Ta2Co2Zn (space group P4/mbm, tetragonal); r2SCAN; bulk modulus: 191 GPa
MgZrPd6 (space group P4/mmm, tetragonal); r2SCAN; bulk modulus: 161 GPa
LaScP2 (space group R-3m, rhombohedral); r2SCAN; bulk modulus: 86 GPa
Ba2O(SO4) (space group C2/m, monoclinic); r2SCAN; bulk modulus: 36 GPa
VFeRuAl (space group F-43m); r2SCAN; bulk modulus: 245 GPa
La2CoGa6 (space group Fm-3m, cubic); r2SCAN; bulk modulus: 77 GPa
Sr2AuN (space group Cmcm); r2SCAN; bulk modulus: 52 GPa
Tb4Sb3 (space group I-43d, cubic); r2SCAN+rVV10; bulk modulus: 74 GPa
BiCoPtO6 (space group P-31c, trigonal); r2SCAN+U; bulk modulus: 136 GPa
half-Heusler YPdBi; r2SCAN; bulk modulus: 86 GPa
BiMnO(AsO4) (space group P-1, triclinic); r2SCAN+U; bulk modulus: 61 GPa
CuMoTeO6 (space group P21212); r2SCAN+rVV10; bulk modulus: 66 GPa
CaBi2O4 (space group C2/m, monoclinic); r2SCAN; bulk modulus: 50 GPa
CaPt3Si2 (space group C2/m); r2SCAN; bulk modulus: 142 GPa
FePt6Zn5 (space group Immm); r2SCAN; bulk modulus: 200 GPa
RhPt3 (space group I4/mmm, tetragonal); r2SCAN; bulk modulus: 253 GPa
T2-Mo5SiB2; r2SCAN; bulk modulus: 285 GPa; vs measured: bulk modulus 277 GPa (single crystal, isotropic average of single-crystal elastic constants)
UNi2B2C (space group I4/mmm, tetragonal); r2SCAN; bulk modulus: 198 GPa
Y4Rh7Bi6 (space group Im-3m, cubic); r2SCAN; bulk modulus: 118 GPa
MnVS4 (space group P2/m, monoclinic); r2SCAN+rVV10; bulk modulus: 42 GPa
SrAg2GeSe2S2 (space group C2, monoclinic); r2SCAN; bulk modulus: 42 GPa
C11H9ClN2O2 (space group P-1, triclinic); r2SCAN+rVV10; bulk modulus: 13 GPa
Sc2Mg2Cu (space group I4/mmm, tetragonal); r2SCAN; bulk modulus: 58 GPa
Y3InN (space group Pm-3m, cubic); r2SCAN; bulk modulus: 92 GPa